When NbRe5 in No. 65 is calculated with PBE (remark: doubtful: it includes the strain energy of another functional's geometry), the formation energy is 0.15 eV per atom.

When TaW3 in No. 223 (biaxially strained by -1% in the (110) plane) is calculated with PBEsol, the volume is 16.3 Å³ per atom.

Measurements on unstrained Zn3P2 (tetragonal, P42/nmc) find a = 8.113, c = 11.473 Å and a density of 4.55 g/cm³ (286 K). We ran PBEsol on alpha-Zn3P2 in No. 137 (biaxially strained by -1% in the (100) plane) and found that its lattice constant c is 11.11 Å, its density is 4.852 g/cm³, its mean distance to the nearest neighbour is 2.334 Å, its shortest distance from Zn to its first shell of neighbours is 2.303 Å, its longest distance from Zn to its first shell of neighbours is 2.546 Å and its strain normal to the (100) plane is 0.726 %.

We ran optB88-vdW on ZrSnGe3SiN8 in No. 6 and found that its electron effective mass is 0.29 electron masses.

When cubic antiperovskite Ba3NBi is calculated with revTPSS, the calculated band gap is 0.00 eV.

We ran PBEsol on ordered In0.5Ga1.5O3 in No. 8 (under 3 GPa) and found that its volume is 10.8 Å³ per atom.

When Mg3Cd5Se2Te6 in No. 160 is calculated with r2SCAN+rVV10, the hole mass (harmonic mean over directions) is 0.348 m_e.

We ran PBEsol+D3(BJ) on ordered Hg0.5Zn0.5S in No. 8 (biaxially strained by +1.5% in the (010) plane) and found that its calculated band gap is 0.56 eV.

We ran revTPSS on ordered Sn0.5Ge0.5 in No. 166 (biaxially strained by +1% in the (0001) plane) and found that its density of states within about 0.2 eV of the Fermi level is 0.181 states/eV per atom, its mean Fermi velocity is 5.180 10⁵ m/s, its energy relative to the unstrained cell is 1.610 meV/atom and its mean in-plane stress, positive in tension is 0.870 GPa.

When Cr6RuIrN2 in No. 123 (biaxially strained by +1% in the (001) plane) is calculated with PBE, the lattice constant a is 3.846 Å, the lattice constant c is 7.575 Å, the density is 9.384 g/cm³, the mean distance to the nearest neighbour is 2.066 Å, the shortest distance from Ir to its first shell of neighbours is 2.701 Å and the longest distance from Ir to its first shell of neighbours is 2.720 Å.

When a 2D sheet of ReNbS2Te2 (strained +1.2% along both in-plane axes) is calculated with PBEsol (remark: doubtful), the ionization energy is 4.39 eV.

When Lu2Ge2O5 in No. 164 (under 3 GPa) is calculated with PBEsol, the volume is 13.4 Å³ per atom.

We ran MACE-MPA-0 (machine-learned potential) on TiTaSi4 in No. 38 and found that its volume is 14.5 Å³ per atom.

We ran HSEsol on ZrGe3O8 in No. 21 (fixed ZrTi3O8 cell) and found that its calculated smallest direct gap is 3.529 eV.

When a 2D sheet of CdBr2 (fixed HgBr2 cell) is calculated with r2SCAN (remark: doubtful), the hole mass (harmonic mean over directions) is 1.552 m_e.

When Mn5NiO8 in No. 1 is calculated with r2SCAN, the magnetic moment is 0.64 μB per atom.

We ran BLYP on ZrTiN2 in R-3m and found that its density of states within about 0.2 eV of the Fermi level is 0.395 states/eV per atom.

When CdZnSnO4 in Imma (-3% uniaxial strain along [100]) is calculated with MACE-MPA-0 (machine-learned potential), the volume is 13.2 Å³ per atom.

In the lab, MgZn2O3 (alloy, P63mc) shows a band gap of 3.99 eV (film, optical transmission). We ran HSE06@PBE on MgZn2O3 in No. 156 ([1-100] axis strained by -3%, remaining dimensions unchanged) and found that its calculated band gap is 3.11 eV.

When Ga2PSb in R3m is calculated with PBE, the volume is 25.3 Å³ per atom.

We ran SCAN on La2WMoN6 in No. 25 and found that its calculated band gap is 0.00 eV.

We ran PBEsol on GaAlAsSb in No. 156 (biaxially strained by -2% in the (0001) plane) and found that its volume is 24.9 Å³ per atom.

We ran PBE on ordered Sc0.6In0.4N in No. 12 and found that its electron effective mass is 0.57 electron masses.

As measured, unstrained Li (P63/mmc) has a volume of 21.34 Å³/atom (78 K, diffraction). We ran PET-MAD-S 1.6 (machine-learned potential) on hcp Li in No. 194 ([11-20] axis strained uniaxially by -1%) and found that its volume is 21.1 Å³ per atom.